Computed values

When trigonal Al2Ni3Ti in P-3m1 is calculated with MEAM (force field), the second-order elastic constant C44 is 47.15 GPa.

We ran r2SCAN+D3(BJ) on hexagonal GaTe in P63/mmc and found that its unit cell dimension a is 4.068 Å, its cell length c is 16.98 Å, its ρ is 5.386 g/cm^3, its mean nearest-neighbour distance is 2.545 Å and its average layer spacing d_avg is 8.488 Å. In the lab, it shows a = 4.02, c = 16.71 Å (hexagonal, layered). In the lab, GaTe (monoclinic, C2/m) shows a density of 5.44 g/cm³.

We ran PBE+D3(BJ) on a sheet of NbW3S5Se3 in Cm (1 layer) and found that its density of states within about 0.2 eV of the Fermi energy is 0.452 states/eV per atom.

We ran DFT (PBE) on rhombohedral Al8C3N4 in R-3m and found that its density of states within about 0.4 eV of the Fermi energy is 0.088 states/eV per atom.

We ran DFT (PBEsol) on the (010) surface of Ge5SSe2Te2 in Cm (4.0 Å film) and found that its surface energy γ is 0.26 J/m².

When neutral aluminum on the zirconium site (next to 12 Al, 1 Sr and 3 Zr) in monoclinic Al8Zr2CaSr in Cm (36 atoms per supercell) is calculated with DFT (PBEsol), the density of states within about 0.4 eV of the Fermi energy is 0.477 states/eV per atom.

We ran HSEsol on hexagonal PbSi2C3 in P63mc and found that its theoretical largest energy gap near the Fermi level is 1.185 eV and its theoretical energy gap between occupied and unoccupied states is 1.185 eV.

We ran WC on rock-salt GaN in Fm-3m and found that its theoretical band-gap energy is 0.42 eV. When GaN (wurtzite, P63mc) is measured, the band gap is 3.42 eV (300 K).

When a sheet of monoclinic FePS3 in C2/m (2-layer slab) is calculated with rev-vdW-DF2, the maximum atom-resolved spin moment is 3.122 μB.

We ran DFT-LDA on rhombohedral W2Ta2O11 in R-3m (remark: doubtful: it includes the strain energy of another functional's geometry) and found that its enthalpy of formation is -2.72 eV atom⁻¹.

When orthorhombic Ga3AsN2 in Cmc21 is calculated with HSE03, the theoretical minimum direct band gap is 2.179 eV.

We ran MACE-MPA-0 (machine-learned potential) on Si substituting for P in B2NP in R3m (1 in 7) and found that its substitution energy E_sub is 1.48 eV.

When the (11-20) surface of NiAl6 in R-3m (4.2 Å film) is calculated with DFT-LDA, the theoretical band-gap energy is 0.00 eV.

We ran DFT (PBEsol) on the tetragonal ZnBeO2(110) surface in I-42d (9.0 Å thick film) and found that its surface energy γ is 1.25 J/m².

We ran SevenNet-l3i5 (machine-learned potential) on Ba3CdFe2O6 in C2/m and found that its G_VRH is 44.49 GPa, its E_Hill is 112.1 GPa, its highest Γ-point phonon frequency of the simulation cell is 465.0 cm-1, its polycrystalline Poisson's ratio ν (Hill average) is 0.260, its polycrystalline P-wave velocity is 4.777 km s⁻¹ and its aggregate shear-wave velocity VS is 2.722 km s⁻¹.

We ran HSEsol on a sheet of orthorhombic Sb2Se3 in Pnma (2-layer slab) and found that its theoretical minimum direct band gap is 1.329 eV. Experiment gives bulk Sb2Se3 (orthorhombic, Pnma) a smallest direct gap of 1.17 eV (298 K).

We ran DFT (PBE) on CsAuI2Cl in I4/mmm (remark: doubtful: the cell and its end members may not have kept one structure) and found that its mixing energy relative to CsAuCl3 and CsAuI3 in the I4/mmm structure is -1.367 meV atom⁻¹.

We ran PBE0@PBE on the (001) surface of YNbO4 in P2/c (10.5 Å film) and found that its electron affinity (EA) is 2.53 eV.

When a neutral molybdenum vacancy (site 1 of 2) in hexagonal Mo3NbS8 in P-6m2 (36-atom supercell, referenced to the pure elements) is calculated with optB88-vdW (remark: doubtful: it includes the strain energy of another functional's geometry), the E_form is 6.40 eV.

When monoclinic Si5C in C2/m is calculated with DFT (PBE), the unit cell dimension a is 18.79 Å, the lattice parameter b is 3.594 Å and the cell length c is 6.399 Å.

We ran PBE+D3(BJ) on the orthorhombic ordered Sn0.5Si0.5(100) surface in Pmma (H-passivated thin film, t = 10.5 Å) and found that its ionization potential is 4.52 eV.

We ran DFT (PBEsol) on a neutral Ge-on-Si antisite (next to 1 Ge, 4 Si and 5 W) in W2GeSi3 in Cmmm (24-atom cell, from the pure elements) and found that its E_form is 0.68 eV.

We ran PBE+D3(BJ) on the trigonal AlGaNAs(11-20) surface in P3m1 (5.4 Å thick film) and found that its ionization potential is 5.11 eV.

We ran DFT (PBEsol) on Sn2Ta2O7 in Fd-3m and found that its ρ is 7.916 g/cm^3, its mean nearest-neighbour distance is 2.075 Å, its unit cell dimension a is 10.61 Å and its average distance from Sn to its 2 nearest neighbors is 2.297 Å. Experiment gives Sn2Ta2O7 (Fd-3m) a density of 8.33 g/cm³ (sukulaite, synthetic) and a = 10.47 Å (diffraction).

We ran r2SCAN meta-GGA on rhombohedral ordered Ge0.875Si0.125 in R3m and found that its unit cell dimension a is 3.989 Å and its cell length c is 39.05 Å.

When rhombohedral ordered Sn0.375Si0.5Ge0.125 in R3 is calculated with SevenNet-0 (machine-learned potential), the bulk modulus K is 53 GPa.

We ran HSE06@PBE on the (0001) surface of beta-Si3N4 in P63/m (7.3 Å film) and found that its ionization potential is 6.68 eV.

When the ε-Ti2N(001) surface (4.6 Å thick film) is calculated with RPBE, the surface energy γ is 2.51 J/m².

We ran DFT-LDA on a sheet of monoclinic MoWSe2Te2 in Cm (2-layer slab) and found that its electron affinity (EA) is 4.12 eV.

We ran DFT (PBE) on the (111) surface of L12 PdNi3 in Pm-3m (4.2 Å film) and found that its mean nearest-neighbour distance is 2.475 Å, its vertical distance between the film's topmost and bottommost nuclei is 2.327 Å and its minimum interatomic distance is 2.438 Å.

We ran DFT-LDA on gallium replacing cadmium in tetragonal CdZn2Sb2P4 in P-42m (1 in every 4 substituted) (remark: doubtful: it includes the strain energy of another functional's geometry) and found that its substitution energy E_sub is -0.01 eV.

We ran r2SCAN+SOC on the hexagonal Nb3S4(0001) surface in P63/m (6.7 Å thick film) (remark: doubtful: it includes the strain energy of another functional's geometry) and found that its surface energy γ is 1.12 J/m².